First-principles data

Task: estimate the GW (G0W0@PBE) result for Ba2H3NO6 [P-62m] (+3.6% biaxial strain in the (0001) plane).
Answer: calculated band gap 6.17 eV

Task: estimate the LDA+SOC result for SnGeSTe [R3m] (-3.6% biaxial strain in the (0001) plane).
Answer: calculated band gap 0.00 eV

Q: What does GLLB-SC give for KSrHfBiO6 [F-43m]?
A: The calculated band gap is 3.02 eV.

Q: What does LDA give for Si2CGe [P-4m2] (-1% biaxial strain in the (001) plane)?
A: The density of states within about 0.2 eV of the Fermi level is 0.220 states/eV per atom, the energy relative to the unstrained cell is 2.287 meV/atom and the mean in-plane stress, positive in tension is -2.284 GPa.

Task: estimate the PET-MAD-S 1.6 (machine-learned potential) result for NbVWSe8 [Cm] (remark: doubtful: it relaxed to a cell whose proportions differ from the given one's by over 8%; without LO-TO splitting).
Answer: highest zone-center phonon frequency 458 cm⁻¹

Q: What does PBEsol give for ZrSiC2 [P63mc]?
A: The bulk modulus is 166 GPa.

Q: What does PBEsol give for SnSi5Ge5C [Pm] (-1% uniaxial strain along [100])?
A: The longest distance from Sn to its first shell of neighbours is 2.217 Å and the mean transverse strain is 0.240 %.

Q: What does PBEsol give for PdNiSi2 [Pmn21] (-2.4% biaxial strain in the (010) plane)?
A: The lattice constant a is 3.316 Å, the lattice constant b is 5.508 Å, the lattice constant c is 5.682 Å, the density is 7.082 g/cm³, the mean distance to the nearest neighbour is 2.318 Å and the shortest distance from Ni to its first shell of neighbours is 2.301 Å.

Task: estimate the PBE result for ZrMn9In2 [P4/mbm].
Answer: largest spin moment on one atom 2.200 μB

Task: estimate the PBE result for Rh4V4Si6Ge [I4/mmm].
Answer: largest spin moment on one atom 0.000 μB

Q: What does LDA give for Hf2N2S [P63/mmc]?
A: The mean electron effective mass is 0.44 electron masses.

Q: What does rev-vdW-DF2 give for InVP2Cl2 [Pm] (-1% biaxial strain in the (100) plane)?
A: The largest spin moment on one atom is 1.741 μB, the energy relative to the unstrained cell is 0.722 meV/atom and the mean in-plane stress, positive in tension is -0.525 GPa.

Q: What does GFN1-xTB (tight binding) give for SbB3N4 [Pmm2] (remark: without LO-TO splitting)?
A: The highest zone-center phonon frequency is 1607 cm⁻¹.

As measured, Bi2O3 (P-421c) has a volume of 16.91 Å³/atom (diffraction).
Task: estimate the PET-OMAD-S+D3(BJ) (machine-learned potential) result for Bi2O3 [Fd-3m].
Answer: volume 16.5 Å³ per atom

Task: estimate the SevenNet-l3i5 (machine-learned potential) result for a sheet of GaSbSe3.
Answer: formation energy -0.33 eV per atom

Task: estimate the PBEsol result for ordered Hf0.5Zr0.5O2 [P-4m2] (+2.25% shear strain between [001] and [110]).
Answer: calculated smallest direct gap 4.326 eV

In the lab, SrTiO3 (I4/mcm) shows an electron mass of 1.5 m_e (single crystal, quantum oscillations).
Q: What does PBEsol give for tetragonal SrTiO3?
A: The mean electron effective mass is 0.58 electron masses.

Q: What does PET-MAD-S 1.6 (machine-learned potential) give for Mg2Cd2SeTe3 [R3m]?
A: The lowest optical phonon at the zone centre (negative if imaginary) is 24.86 cm⁻¹.

Task: estimate the r2SCAN result for Ni5In4Sn [Cm].
Answer: density of states within about 0.2 eV of the Fermi level 0.639 states/eV per atom

Task: estimate the SCAN result for In2GaPAs2 [Cm] (-0.5% uniaxial strain along [001]).
Answer: calculated band gap 0.47 eV

Task: estimate the PBEsol result for Ti2MoN3 [P-3m1].
Answer: density of states within about 0.2 eV of the Fermi level 0.504 states/eV per atom

Q: What does PBE give for RhCo3 [Pmm2] (+3% uniaxial strain along [001], other dimensions held)?
A: The net magnetic moment is 1.44 μB per atom.

Task: estimate the r2SCAN result for In2NSb [R3m] (+1.5% uniaxial strain along [11-20]).
Answer: volume 24.2 Å³ per atom

Task: estimate the PET-MAD-S 1.6 (machine-learned potential) result for BeSiN2 [P-6m2].
Answer: formation energy -0.26 eV per atom